Simulation summary

At the DFT (PBEsol) level, a (10-10) slab of MoCrC2 (P-3m1) (film 4.9 angstroms in thickness) (remark: doubtful) shows a workfunction of 4.65 eV. According to DFT (PBEsol), the (110) surface of IrTe2 (C2/m) (9.3 Å film) has a workfunction of 4.97 eV. In the lab, IrTe2 (P-3m1) shows a work function of 5.3 eV (single crystal, (001) face, 298 K, photoemission secondary-electron edge). According to DFT (PBE), the (100) surface of CrTaO4 (Cmmm) (13.0 Å film) has a workfunction of 4.97 eV. At the DFT (PBE) level, a sheet of carbon (Fmmm) (N = 3 layers) shows a workfunction of 4.25 eV. Experiment gives C (graphene monolayer, P63/mmc) a work function of 4.65 eV (monolayer, ultraviolet photoemission spectroscopy). At the DFT (PBEsol) level, a (110) film of titanium dioxide (thickness ~12 Å, S replacing the outermost O atoms) shows a workfunction of 4.99 eV. At the DFT (PBEsol) level, a (010) slab of ordered W0.75Mo0.25Si2 (Cmmm) (film 11.7 angstroms in thickness) shows a workfunction of 4.48 eV. According to DFT-LDA, a sheet of ordered FeS0.5Se0.5 (P4mm) (1-layer) (remark: doubtful) has a workfunction of 4.58 eV. At the DFT (r2SCAN) level, a (11-20) slab of RuNi (R-3m) (film 7.8 angstroms in thickness) shows a workfunction of 4.52 eV. According to DFT-LDA, a (001) slab of CoPdGe2 (P21) (film 14.6 angstroms in thickness) has a workfunction of 4.70 eV. According to DFT (PBE), a (100) slab of ordered PdGe0.5Si0.5 (Pmn21) (film 6.9 angstroms in thickness) has a workfunction of 4.46 eV. At the DFT (PBE) level, a (110) slab of MoGeSi (I4mm) (film 7.0 angstroms in thickness) shows a workfunction of 4.22 eV. At the DFT-LDA level, a sheet of 1T-Nb2CS2 (N = 3 layers) shows a workfunction of 5.79 eV.